2H-BaCoO3 (P63/mmc), +1% biaxial strain in the (0001) plane
functional: DFT (PBEsol)
volume: 13 Å^3/atom
measured: unstrained BaCoO3 (P-6m2): volume 13.11 Å³/atom (diffraction)

LiCuBr2, free-standing 2D crystal
functional: GLLB-SC
computed Eg: 5.0 eV